Computed values

DD-r²SCANH predicts that GaAlInB2N5 in Cm (-2.4% biaxial strain in the (001) plane, other dimensions held) has a theoretical Eg (direct) of 3.931 eV.

GAM gives tetragonal Li3AsO4 in I-42m, No. 121 a total (electronic + ionic) dielectric constant of 6.

DFT-PBEsol predicts that monoclinic barium cadmium indium oxide (Ba2CdIn2O6) in C2/m, No. 12 has an effective mass of electrons of 0.35 m_0.

DFT-HSE06 gives HfScCu in P4/nmm (on the lattice of HfTiCu) a DOS near EF (about ±0.2 eV) of 0.447 states/eV per atom, a DOS spin polarization near EF of 4.54 % and a maximum site-projected spin moment of 0.414 Bohr magnetons.

DFT-HSE06 gives cubic titanium selenide (TiSe) in Pm-3m, No. 221 a theoretical bandgap of 0.0 eV.

DFT (LDA) gives orthorhombic AgNi5 intermetallic in Cmmm, No. 65 a magnetic moment per atom of 0.4 μ_B/atom.

MVS predicts that tetragonal AlAg2BS4 in I-4, No. 82 has an effective mass of electrons of 0.42 m_0.

HSE06+D3(BJ) predicts that trigonal Pt3NbS6Se2 in P3m1, No. 156 has a volume of 18 Å³/atom.

DFT-PBEsol gives tetragonal V2MoAl intermetallic in P42/mmc, No. 131 (remark: doubtful) an intrinsic resistivity at 300 K of 136 μΩ·cm.

PBE0 gives monoclinic ZnCu2SiSSe3 in Cm, No. 8 (+0.8% biaxial strain parallel to (001)) a theoretical Eg (direct) of 2.401 eV, a strain-induced change in total energy of 0.731 meV atom⁻¹ and an average in-plane stress (σxx + σyy)/2 (tensile > 0) of 0.706 GPa.

DFT-PBEsol predicts that tetragonal Y6InAgZn4 intermetallic in I4/mmm, No. 139 has an incompressibility of 67 GPa.

B3PW91 predicts that tetragonal K2TeBr6 in I4/m, No. 87 has a theoretical bandgap of 3.3 eV. In the lab, K2TeBr6 (P21/c) shows an optical gap of 2.17 eV (optical).

HISS+SOC gives tetragonal AuInAg2 intermetallic in P4mm, No. 99 (at the lattice parameters of AuInSn2) (remark: doubtful: it relaxed to a cell whose proportions differ from the given one's by over 8%) a theoretical bandgap of 0.0 eV.

DFT-r2SCAN predicts that rhombohedral Ge3Si11 in R3m, No. 160 has an effective mass of electrons of 0.26 m_0.

WC gives Ba2FeH6 in Fm-3m a stiffness matrix element C44 of 17.79 GPa, a Hill-averaged Poisson ratio of 0.297, a vL (polycrystal) of 4.037 km/s, an aggregate shear-wave velocity VS of 2.169 km/s and an elastic-constant Debye temperature TD of 305.9 K.

PBEsol+SOC predicts that cubic rubidium palladium copper fluoride (Rb2PdCuF6) in Fm-3m, No. 225 has a DOS near EF (about ±0.2 eV) of 0.376 states/eV per atom and a maximum site-projected spin moment of 0.007 Bohr magnetons.

DFT-PBEsol predicts that trigonal cesium aluminum molybdenum oxide (CsAlMo2O8) in P-3m1, No. 164 has a formation enthalpy of -2.3 eV atom⁻¹.

DFT-PBEsol predicts that tetragonal Ga2SrB2N in I4/mmm, No. 139 has a formation enthalpy of -0.4 eV atom⁻¹.

PET-OMat-S+D3(BJ) (machine-learned potential) gives rhombohedral ordered In0.5Al0.5P in R3m, No. 160 (+2% biaxial strain parallel to (11-20)) a volume of 23 Å³/atom.

DFT-PBEsol gives tetragonal barium titanium nitride (BaTiN2) in P4/nmm, No. 129 a theoretical bandgap of 0.5 eV.

DFT-r2SCAN gives monoclinic barium calcium tantalum selenide (Ba2CaTaSe6) in C2/m, No. 12 a theoretical bandgap of 0.0 eV.

PET-MAD-S 1.6 (machine-learned potential) predicts that monoclinic Sn6S3TeSe2 in Cm, No. 8 has a formation enthalpy of -0.4 eV atom⁻¹.

mBEEF predicts that tetragonal strontium selenide (Sr2Se3) in I41md, No. 109 has a volume of 29 Å³/atom.

r²SCAN+D3(BJ)-ATM predicts that KTlO2 in P63/mmc has a theoretical Eg (direct) of 1.392 eV.